DFT results

When La2Rh3AuSn4 (P-4m2, no. 115) is calculated with r²SCAN, the energy of formation is -0.76 eV/atom.

When KV2Br6 (C2/m, no. 12) is calculated with r2SCAN+U+rVV10, the energy of formation is -1.29 eV/atom.

When Ba2YSn2F11 (P32) is calculated with r²SCAN, the energy of formation is -3.55 eV/atom.

When Y4ZnGa3 (Pmm2, no. 25) is calculated with r²SCAN, the energy of formation is -0.65 eV/atom.

When LiAm2O3 (Immm, no. 71) is calculated with r²SCAN, the energy of formation is -2.77 eV/atom.

We ran r²SCAN on MgIn2O4 (magnesium indium oxide) (Cm, no. 8) and found that its energy of formation is -2.14 eV/atom.

We ran r²SCAN on BaMg2H6 (P4/mmm, no. 123) and found that its energy of formation is -0.40 eV/atom.

When Zr4AlC2Sb (P-6m2, no. 187) is calculated with r²SCAN, the energy of formation is -0.81 eV/atom.

When Cs3Ga2S4 (C2/c, no. 15) is calculated with r2SCAN+rVV10, the energy of formation is -1.12 eV/atom.

When Y2MoO6 (P42/mnm, no. 136) is calculated with r²SCAN, the energy of formation is -3.08 eV/atom.

We ran r²SCAN on Rb3NpO4(OH)2·3H2O (C2/c, no. 15) and found that its energy of formation is -1.66 eV/atom.

When YRhGe (P-62m) is calculated with r²SCAN, the energy of formation is -1.02 eV/atom.

We ran r²SCAN on Ba2Pd4Ga3Ge (P-4m2, no. 115) and found that its energy of formation is -0.69 eV/atom.

We ran r²SCAN on HfZrCo (Fmmm, no. 69) and found that its energy of formation is -0.19 eV/atom.

When SrAu6Si (R-3m, no. 166) is calculated with r²SCAN, the energy of formation is -0.32 eV/atom.

Measurements on FeAs2 (Pnnm) find a formation enthalpy of -86 kJ/mol (powder, high-temperature calorimetry by Stolyarova). When löllingite (iron diarsenide) is calculated with r²SCAN, the energy of formation is -0.13 eV/atom.

We ran r²SCAN on Ca2Cu2Zn (Immm, no. 71) and found that its energy of formation is -0.17 eV/atom.

We ran r2SCAN+rVV10 on FrPaCl6 (R-3m, no. 166) and found that its energy of formation is -2.26 eV/atom.

We ran r²SCAN on CaRhF6 (P312, no. 149) and found that its energy of formation is -2.67 eV/atom.

When C8H5NO5 (P21/c, no. 14) is calculated with r2SCAN+rVV10, the energy of formation is -0.26 eV/atom.

When C20H24Cl6Sn2 (P-1, no. 2) is calculated with r2SCAN+rVV10, the energy of formation is -0.24 eV/atom.

When Sc6As3P2S (C2/m, no. 12) is calculated with r²SCAN, the energy of formation is -1.74 eV/atom.

We ran r2SCAN+rVV10 on K8BeZr6Cl20 (Fm-3m) and found that its energy of formation is -2.15 eV/atom.

We ran r2SCAN+rVV10 on Th6As2P3S (C2/m, no. 12) and found that its energy of formation is -1.76 eV/atom.

When Ti4Pt3Cu4 (Immm, no. 71) is calculated with r²SCAN, the energy of formation is -0.57 eV/atom.

When half-Heusler FeZrTe is calculated with r²SCAN, the energy of formation is -0.44 eV/atom.

We ran r²SCAN on EuGaF6 (Fm-3m, no. 225) and found that its energy of formation is -3.39 eV/atom.

We ran r2SCAN+U on BaLa2CuO5 (I4cm, no. 108) and found that its energy of formation is -2.91 eV/atom.

When In10RhS10 (Pbam, no. 55) is calculated with r2SCAN+rVV10, the energy of formation is -0.64 eV/atom.

We ran r2SCAN+rVV10 on ZnSnSbAs (I212121) and found that its energy of formation is -0.14 eV/atom.

We ran r²SCAN on Ti4CP2N (P-3m1, no. 164) and found that its energy of formation is -1.35 eV/atom.

When Na2Nb4O11 (Cc, no. 9) is calculated with r²SCAN, the energy of formation is -2.81 eV/atom.